Computed values

Calculations on the neutral Al_{Pd} defect (next to 6 Al, 2 Pd and 4 Sc) in Al3Pd3Sc2 in P-4m2, #115 (32-atom simulation cell, with respect to the elemental phases) with r2SCAN (remark: doubtful: it includes the strain energy of another functional's geometry) yield a ΔEf of 0.26 eV.
With PBEsol, we obtain for the Mg_{Cu} defect in copper thiogallate in Cm, #8 (-1% equibiaxial strain parallel to (10-10), Mg doping level 25%) a density of electronic states g(E) within roughly 0.4 eV on either side of the Fermi level of 0.195 states/eV per atom.
Calculations on a neutral Nb vacancy in Cu3NbSe2S2 in Cmm2 (32-atom cell, from the pure elements) with SCAN (remark: doubtful: it includes the strain energy of another functional's geometry) yield a ΔEf of 5.64 eV.
Calculations on lithium metatantalate in C2/m, #12 with revPBE yield a harmonic average of the effective mass of holes over crystal directions of 1.769 m_e.
Calculations on ZnMn2Se4 in Fd-3m with PBEsol yield a unit-cell parameter a of 10.45 Å, a crystal density of 5.715 g/cm3, a mean distance to the closest neighbouring atom of 2.455 Å and an average distance from Zn to its 4 nearest neighbors of 2.429 Å. Measurements on it find a = 10.9 Å (spinel).
Calculations on CSi2 in Imm2, #44 with PBE yield a theoretical electronic band gap of 0.00 eV.
With PBE, we obtain for the neutral V_{Al} defect in NiAs-type aluminium arsenide in P63/mmc, #194 (72-atom host supercell, As-rich regime) (remark: doubtful: it includes the strain energy of another functional's geometry) a ΔEf of 0.98 eV.
Calculations on α-cristobalite germanium(IV) oxide in P41212, #92 with PBEsol yield a theoretical largest energy gap near the Fermi level of 3.405 eV and a theoretical E_LUMO − E_HOMO of 3.405 eV. When GeO2 (rutile, P42/mnm) is measured, the band gap is 4.68 eV.
Calculations on a free-standing 2D crystal of ordered GeS0.5Se0.5 in Pmc21, #26 (3-layer-thick film) with HSE06@PBE yield a theoretical electronic band gap of 1.49 eV. When bulk GeS0.5Se0.5 (alloy, Pnma) is measured, the band gap is 1.28 eV (optical absorption).
With rev-vdW-DF2, we obtain for a neutral S vacancy (site 4 of 4) in NbWMo2S8 in Pmm2 (24-atom cell, from the pure elements) (remark: doubtful: it includes the strain energy of another functional's geometry) a ΔEf of 3.11 eV.
With LDA, we obtain for the As_{S} defect (next to 3 Sn) in S2Se2SnTi in P3m1, #156 (site fraction 1/8) (remark: doubtful: the moment doesn't fit the electron count, so bands are partly filled on this k-mesh) a total spin magnetic moment of the cell of 0.592 μ_B and a largest local spin magnetic moment μ_spin of 0.085 μ_B.
With PBE+D4, we obtain for the Ca4OP2(100) surface in I4/mmm, #139 (8.9 Å thick film) (remark: doubtful: it includes the strain energy of another functional's geometry) a surface energy σ of 0.86 J/m2.